Calculated properties

Compound; Symmetry; Case; Theory; Volume per atom [Å3/atom]; measured
fluorite-type MnF₂; -; -; r2SCAN+U; 11.5; MnF2 (P42/mnm): volume 13.10 Å³/atom (diffraction)
Li₁₁Zr₂₄N₃₆H; Pmm2; without spin polarization; r2SCAN; 11.8; -
Si₂(CN₂)₃; R-3c; -; HSE06; 26.2; -
Zr8ON8; R3m; -; r2SCAN; 12.1; -
ordered GeTe₀.₈S₀.₂; Imm2; -; r2SCAN+rVV10; 25.8; -
Bi₂Se₂S; Pnma; -; HSE06+D3; 25.4; -
YZr₁₁N₁₆; Pm; -; r2SCAN; 12.7; -
La₆(NH₂)₂As₅; C2/m; -; r2SCAN+D4; 22.4; -
ZrSe₂; P6₃mc; -; optB86b-vdW; 25.6; -
YCuSe2; Pnma; -; r2SCAN; 23.5; -
AgIn2AlSb2Te2; P-4m2; -; r2SCAN+rVV10; 32.6; -
Mg3B2N4; C222; -; HSE06; 14.7; -
tetragonal BaWO₄; -; -; r2SCANh; 16.8; -
Al2SiO2N2; P4122; -; r2SCAN; 8.8; -
LaNd₃Ag₄Cl₁₆; P-4; -; r2SCAN+rVV10; 25.6; -
TiTa₅C₂N; Cm; -; r2SCAN; 13.5; -
Li₂SrO₂; P-3m1; -; r2SCAN+rVV10; 11.8; -
Li₄Mg₃O₅; R-3m; -; r2SCAN; 8.5; -
Bi₆Cu₅O₁₂; P-1; -; r2SCAN+U+rVV10; 15.4; -
Cu₂HgGeSeS₃; Cm; -; r2SCAN; 20.7; -
Hf₈Ti₁₆O₄₇Te; Cm; -; r2SCAN; 11.6; -
Ca₆MgCu₅PbP₅; Amm2; without spin polarization; r2SCANh; 20.0; -
cubic Y₂O₃; -; -; r2SCAN+U; 14.9; volume 15.07 Å³/atom (298 K, diffraction)
Ti₈Mo₈C₁₆H; P-6m2; without spin polarization; r2SCAN; 9.8; -